DFT results

Formula, Space group, Functional, Remark, Mean atomic volume [Å^3/atom], measured
Nb2MoWSe8, Pmm2, GFN1-xTB (tight binding), -, 19, -
Ru3CuAl2, P-3m1, PET-OMat-S (machine-learned potential), -, 13, -
InGa3N2Sb2, R3m, PET-MAD-S 1.6 (machine-learned potential), -, 20, -
Hf2Zn2Ga, P4/mbm, r²SCAN, -, 17, -
Sr6LiMgPd6, C2/m, PBEsol, -, 25, -
CrCo5, Cm, PBEsol, doubtful, 10, -
Mn3Ir, Pm-3m, MACE-MPA-0 (machine-learned potential), -, 12, -
CdHgO2, R-3m, SevenNet-l3i5 (machine-learned potential), -, 17, CdHgO2 (C2/m): volume 15.04 Å³/atom (diffraction)
SrSnF6, Fm-3m, r2SCAN+D3(BJ), -, 21, -
Ba3FeRuZnO9, P3m1, SevenNet-0 (machine-learned potential), not the ground state, 14, -
Zr4CuGa, I422, SG4, -, 19, -
BaSr2CaS4, Cmmm, PET-OMat-S (machine-learned potential), -, 28, -
CaNi4Si2, P4_2/mnm, r²SCAN, -, 13, -
Zn8N4H3F, C222, r²SCAN, -, 10, -
Pt2PdB, Cmcm, PBEsol, -, 13, -
Rh5Pt3, P4/mmm, PET-OMAD-S (machine-learned potential), -, 14, -